DFT results

Experiment gives unstrained SiC (R3m) a volume of 10.36 Å³/atom (diffraction). At the non-SCC DFTB (tight binding) level, 4H-silicon carbide (+1.6% uniaxial strain parallel to [11̄00]) shows a mean atomic volume of 10.7 Å³/atom.